DFT results

Task: estimate the GW (G0W0@PBE) result for sodium metaniobate [#160] (-0.75% biaxial strain parallel to (0001)).
Answer: computed energy band gap 3.8 eV
In experiments on NaNbO3 (Pbcm), the optical gap is 3.5 eV (at an unstated temperature, by electron energy-loss spectroscopy, on a polycrystal).

Task: estimate the HSE06@PBE result for polar orthorhombic zirconium(IV) oxide.
Answer: computed energy band gap 5.8 eV
Measurements on ZrO2 (phase not stated) find a band gap of 5.6 eV (nominal reported gap).

Task: estimate the LDA (VWN) result for C14 TiZn2 [P63/mmc] (+3% biaxial strain in the (0001) plane).
Answer: computed energy band gap 0.0 eV

Task: estimate the DFT (LDA) result for GeSiO4 [P21212] (at 4 GPa).
Answer: computed energy band gap 2.9 eV

Task: estimate the PBEsol0 result for WMoSe4 [P-6m2] (+1.6% biaxial strain in the (0001) plane, other dimensions held).
Answer: computed energy band gap 2.0 eV
Experiment gives Mo0.5W0.5Se2 (monolayer, P63/mmc) an optical gap of 1.57 eV (monolayer, 300 K, photoluminescence).

Task: estimate the HSEsol result for dibismuth tritelluride [#166].
Answer: computed energy band gap 0.6 eV
In experiments on it, the band gap is 0.13 eV (298 K).

Task: estimate the DFT-PBE result for Ba2TiSnO6 (barium titanium tin oxide) [#123] ((001) plane strained biaxially by +2.4%, remaining dimensions unchanged).
Answer: computed energy band gap 1.7 eV

Q: What does DFT-r2SCAN give for Sr2PdO3 (strontium palladium oxide) [#71] (+1.2% biaxial strain parallel to (001))?
A: The computed energy band gap is 0.6 eV.

Task: estimate the AM05 result for Cs2PbO3 [Cmc21] (+2% uniaxial strain along [001]).
Answer: computed energy band gap 1.3 eV

Q: What does HSE06@PBE give for wurtzite cadmium(II) selenide?
A: The computed energy band gap is 1.4 eV.
Experimentally, it has a band gap of 1.74 eV (hexagonal).

Task: estimate the DFT-r2SCAN result for InBNSb [#25].
Answer: computed energy band gap 0.0 eV

Q: What does HSE06@PBE give for a sheet of Sb2S3 (+2.25% biaxial strain in its plane)?
A: The computed energy band gap is 1.7 eV.

Q: What does GW (G0W0@PBE) give for ordered AlAs0.75P0.25 [#156]?
A: The computed energy band gap is 2.3 eV.

Task: estimate the HSE06@PBE result for wurtzite InP [P63mc] (-3% biaxial strain in the (11-20) plane, other dimensions held).
Answer: computed energy band gap 1.8 eV
As measured, InP (P63mc) has a band gap of 1.42 eV (nanostructure, 300 K, photoluminescence).

Task: estimate the DFT-PBE result for Fe2P-type barium dichloride.
Answer: computed energy band gap 4.8 eV

Task: estimate the LAK result for intermetallic Sr2CdInBi4 [#119].
Answer: computed energy band gap 0.0 eV